Simulation summary

| Formula | Symmetry | Case | Method | Remark | Result | experiment |
|---|---|---|---|---|---|---|
| Hg$_2$Zn$_3$Te$_5$ | Cm | Au dopant on a Hg site (site 1 of 2), sublattice concentration 1/6 | PBEsol | - | computed widest gap near the Fermi level 0.208 eV; computed gap between filled and empty levels 0.000 eV | - |
| Y2InAlN4 | Pm | neutral Al vacancy, 32-atom cell | r2SCAN+D3(BJ)-ATM | - | computed widest gap near the Fermi level 0.532 eV; computed gap between filled and empty levels 0.532 eV | - |
| MgPbSSe | P2/m | neutral S vacancy, 32-atom cell | PBEsol | - | computed widest gap near the Fermi level 0.564 eV; computed gap between filled and empty levels 0.564 eV | - |
| LiNiF$_3$ | R-3 | - | DD-RSH-CAM | - | computed widest gap near the Fermi level 10.62 eV; computed gap between filled and empty levels 10.62 eV; largest spin moment on one atom 1.861 μB | - |
| LiTlZnSe$_2$ | P3m1 | In dopant on a Tl site, 25% In substitution | DD-r2SCANH | - | computed widest gap near the Fermi level 1.604 eV; computed gap between filled and empty levels 1.604 eV | - |
| Ga$_6$P$_2$As$_3$Sb | Pmm2 | Cd dopant on a Ga site (site 1 of 4), sublattice concentration 1/12 | mTASK | - | computed widest gap near the Fermi level 0.689 eV; computed gap between filled and empty levels 0.000 eV | - |
| Sc3VO7 | C2221 | - | LDA | - | computed widest gap near the Fermi level 1.498 eV; computed gap between filled and empty levels 1.498 eV | - |
| InAlAsSb | P3m1 | Mg substituting for In (next to 1 As and 3 Sb), 1 in 8 | HSE06 | - | computed widest gap near the Fermi level 0.287 eV; computed gap between filled and empty levels 0.000 eV | - |
| Al$_5$P$_4$Sb | R3m | As dopant on a P site (site 1 of 4), sublattice concentration 1/12 | HSE06 | - | computed widest gap near the Fermi level 0.597 eV; computed gap between filled and empty levels 0.597 eV | - |
| Cu$_2$HfSe$_3$ | P2$_1$/m | neutral Se vacancy (next to 3 Cu and 1 Hf), 24-atom supercell | HSE06+D3(BJ) | - | computed widest gap near the Fermi level 1.177 eV; computed gap between filled and empty levels 1.177 eV | - |
| GaAl$_5$As$_4$Sb$_2$ | P2 | - | HSE06 | - | computed widest gap near the Fermi level 1.419 eV; computed gap between filled and empty levels 1.419 eV | - |
| MgHgZnTe$_3$ | Cm | Cu dopant on a Hg site, sublattice concentration 1/6 | PBEsol | - | computed widest gap near the Fermi level 0.784 eV; computed gap between filled and empty levels 0.000 eV | - |
| Ca2Al2O5 | Ima2 | Se substituting for Al (4-fold site), 1 in 8 | DD-RSH-CAM | - | computed widest gap near the Fermi level 3.873 eV; computed gap between filled and empty levels 3.873 eV; net spin moment of the cell 1 μB; largest spin moment on one atom 0.448 μB | - |
| nickel sulfate (NiSO$_4$) | Cmcm | neutral interstitial Ni, 36-atom supercell | r²SCAN | not the ground state | computed widest gap near the Fermi level 0.904 eV; computed gap between filled and empty levels 0.000 eV | - |
| CoTeBr | Cm | - | r²SCAN | - | computed widest gap near the Fermi level 0.970 eV; computed gap between filled and empty levels 0.970 eV | - |
| Ag2HgSnTe4 | I-42m | lithium at the mercury position (Li_Hg), substituted fraction x = 1/4 | HSE06 | - | computed widest gap near the Fermi level 0.408 eV; computed gap between filled and empty levels 0.000 eV | - |
| Ba$_2$AuO$_2$Br | R-3m | - | ωB97X | - | computed widest gap near the Fermi level 8.049 eV; computed gap between filled and empty levels 8.049 eV | - |
| delafossite copper aluminum oxide | R-3m | As dopant on an O site, sublattice concentration 1/14 | HSE06 | - | computed widest gap near the Fermi level 1.313 eV; computed gap between filled and empty levels 0.522 eV; net spin moment of the cell 1 μB; largest spin moment on one atom 0.325 μB | - |
| Cd6HgS5Se2 | R3m | neutral S vacancy (site 4 of 5), 42-atom cell | HSE06 | - | computed widest gap near the Fermi level 1.128 eV; computed gap between filled and empty levels 1.128 eV | - |
| tetragonal lanthanum vanadate | I4$_1$/amd | Cu dopant on a vanadium site, sublattice concentration 1/6 | r2SCAN+D3(BJ) | - | computed widest gap near the Fermi level 1.685 eV; computed gap between filled and empty levels 0.193 eV | undoped LaVO4 (monoclinic monazite, P21/c): band gap 3.5 eV (powder) |
| B$_7$P$_3$As$_2$Sb$_2$ | R3m | Te dopant on a Sb site (site 2 of 2), sublattice concentration 1/8 | HSE06 | - | computed widest gap near the Fermi level 0.916 eV; computed gap between filled and empty levels 0.000 eV | - |
| SrB2PtO6 | R-3 | In substituting for B, 1 in 8 | r²SCAN | - | computed widest gap near the Fermi level 2.328 eV; computed gap between filled and empty levels 2.328 eV | - |
| MgBeSi2P4 | I-4 | Pb substituting for Si (site 2 of 2), 1 in 10 | HSE06 | - | computed widest gap near the Fermi level 1.929 eV; computed gap between filled and empty levels 1.929 eV | - |
| cubic indium arsenide | F-43m | - | HISS | - | computed widest gap near the Fermi level 0.907 eV; computed gap between filled and empty levels 0.907 eV | band gap 0.35 eV (zincblende, 300 K) |
| alpha-strontium metasilicate | C2/c | Ba dopant on a Sr site (site 1 of 2), sublattice concentration 1/6 | GW (G0W0 from r2SCAN) | - | computed widest gap near the Fermi level 7.180 eV; computed gap between filled and empty levels 7.180 eV | - |
| Mg2CrAl3S8 | R-3m | - | HSE06 | - | computed widest gap near the Fermi level 2.603 eV; computed gap between filled and empty levels 2.603 eV; largest spin moment on one atom 3.030 μB | - |
| MgSnP$_2$O$_8$ | C2/m | - | r2SCAN+rVV10 | - | computed widest gap near the Fermi level 3.769 eV; computed gap between filled and empty levels 3.769 eV | - |
| CuMnGaS3 | P1 | neutral S vacancy (next to 1 Cu, 1 Ga and 2 Mn), 36-atom cell | DD-RSH-CAM | - | computed widest gap near the Fermi level 1.778 eV; computed gap between filled and empty levels 1.778 eV; net spin moment of the cell 0.000 μB; largest spin moment on one atom 4.521 μB | - |
| MgZrTa$_2$O$_8$ | P2 | neutral O vacancy (site 4 of 4), 24-atom supercell | PBEsol | - | computed widest gap near the Fermi level 2.644 eV; computed gap between filled and empty levels 1.059 eV | - |
| iridium diselenide (IrSe$_2$) | Pnma | In dopant on an Ir site (site 2 of 2), sublattice concentration 1/16 | HSEsol | - | computed widest gap near the Fermi level 0.800 eV; computed gap between filled and empty levels 0.800 eV | IrSe2 (orthorhombic, Pnma): optical gap 1.0 eV (polycrystal, p-type, approximate value) |
| In$_7$Te$_{10}$ | R32 | Cd dopant on an In site (site 3 of 3), sublattice concentration 1/14 | MVS | - | computed widest gap near the Fermi level 1.889 eV; computed gap between filled and empty levels 0.000 eV | - |
| K$_2$HSBr | P2$_1$/m | - | optB88-vdW | - | computed widest gap near the Fermi level 3.468 eV; computed gap between filled and empty levels 3.468 eV | - |